Simulation summary

Hg$_3$ZnS$_2$Se$_2$ [Cmm2, no. 35] / r²SCAN / a: 8.339 Å / unit cell dimension b: 8.422 Å / c: 5.921 Å / mass per unit volume: 7.102 g/cm³ / average nearest-neighbor distance: 2.469 Å
W$_2$Fe$_3$Sb [P6$_3$/mmc, no. 194] / PBEsol / heat of formation: 0.14 eV per atom
Ti2Ga [Cmcm] / MGGAC / density of states N(E) averaged over approximately E$_F$ ± 0.2 eV: 0.768 states/eV per atom
Ti$_8$Fe$_6$IrPt [I4/mmm, no. 139] / HISS / theoretical bandgap energy: 0.00 eV
Sr$_2$HfPtO$_6$ [Fm$\bar{3}$m, no. 225], at 2.5 GPa / DD-RSH-CAM / theoretical bandgap energy: 4.92 eV
Co2S3 [R-3c] / PBEsol+DMFT / theoretical bandgap energy: 0.00 eV
BaGaGeF [P4/nmm, no. 129] / PBEsol (remark: doubtful) / density of states N(E) averaged over approximately E$_F$ ± 0.2 eV: 0.105 states/eV per atom
BaCd2P2 [P-3m1], -3% biaxial strain in the (11-20) plane / PBEsol (remark: without LO-TO splitting) / maximum zone-center phonon frequency (no LO-TO splitting): 279 cm-1; vs experimental value: unstrained BaCd2P2 (P-3m1): highest zone-centre phonon = 262 cm⁻¹ (powder, Raman)